When cubic Ta (Im-3m, no. 229) is calculated with DFT (LDA), the lattice constant a is 3.252 Å, the volumetric mass density is 17.48 g/cm³, the mean nearest-neighbour distance is 2.816 Å and the Ta–neighbour distance averaged over the 8 closest atoms is 2.816 Å. Experiment gives it a = 3.3 Å (bcc, bulk) and a density of 16.7 g/cm³.
We ran DFT (r2SCAN) on a nitrogen dopant on an oxygen site (NO) (6-fold site) in A-type Y2O3 (P-3m1, no. 164) (11.1% N) and found that its lattice constant a is 3.674 Å, its c-axis lattice parameter is 5.855 Å, its mean dopant-site bond length (CN = 6) is 2.594 Å and its relative variation of the volume per atom is 1.073 %.
We ran DFT-PBE on hexagonal TiCoSi (P-62m, no. 189) and found that its lattice constant a is 6.023 Å and its c-axis lattice parameter is 3.712 Å.
When spinel MgRh2O4 is calculated with DFT-PBE, the lattice constant a is 8.622 Å. As measured, it has a = 8.53 Å (powder).
We ran DFT-PBEsol on rhombohedral PbGeSTe (R3m, no. 160) and found that its lattice constant a is 4.158 Å and its c-axis lattice parameter is 20.82 Å.
When monoclinic ZrTa2Nb3N6 (Pm, no. 6) is calculated with DFT-PBEsol, the lattice constant a is 2.983 Å, the b-axis length is 5.512 Å, the c-axis lattice parameter is 7.903 Å, the volumetric mass density is 10.62 g/cm³, the mean nearest-neighbour distance is 2.183 Å and the Zr–neighbour distance averaged over the 6 closest atoms is 2.255 Å.
When an isolated sheet of TiSTe is calculated with DFT-PBEsol, the lattice constant a is 3.531 Å and the vertical height h between the lowest and highest atoms is 3.106 Å.
When a chromium dopant on a molybdenum site (CrMo) in hexagonal WMo2C3 (P-6m2, no. 187) (1 in 8) is calculated with DFT (r2SCAN), the lattice constant a is 2.902 Å, the c-axis lattice parameter is 8.436 Å, the mean dopant-site bond length (CN = 6) is 2.151 Å and the relative variation of the volume per atom is -1.474 %.